Within r2SCAN+rVV10, MgCdSb4 (C2221) is found to have a volume of 30.1 Å³/atom. InV₃O₉ (C2/c) was studied in r2SCAN+U, where its volume equals 16.7 Å³/atom. Ca4SbBr5 (I41/amd) was studied in r2SCAN+rVV10, where its volume equals 32.3 Å³/atom. LaCu₇O₁₂ (Im3̄) was studied in r2SCAN+U, where its volume equals 9.7 Å³/atom. In experiments on Al2SiO5 (P-1), the volume is 9.17 Å³/atom (298 K, diffraction). Within DFT-r2SCAN, Al₂SiO₅ (I4₁/amd) is found to have a volume of 9.9 Å³/atom. Within r2SCAN+rVV10, Au3NbTe4 (Fmm2) is found to have a volume of 28.9 Å³/atom. When Cu2S (P43212) is measured, the volume is 15.02 Å³/atom (diffraction). Cu₂S (copper(I) sulfide) (Pbcn) was studied in DFT-HSE06, where its volume equals 15.2 Å³/atom. Within DFT-r2SCAN, GaO (gallium monoxide) (Pnnm) is found to have a volume of 14.8 Å³/atom. In experiments on GeS2 (P21/c), the volume is 25.78 Å³/atom (diffraction). Within r2SCAN+rVV10, β-germanium disulfide is found to have a volume of 25.8 Å³/atom. Within r2SCAN+rVV10, Mg₂HgTe₃ (I4̄m2) is found to have a volume of 33.8 Å³/atom. Zr8Ta3SbO26 (P1) was studied in DFT-r2SCAN, where its volume equals 11.9 Å³/atom. ThFeC (P42/mmc) was studied in DFT-r2SCAN, where its volume equals 17.4 Å³/atom.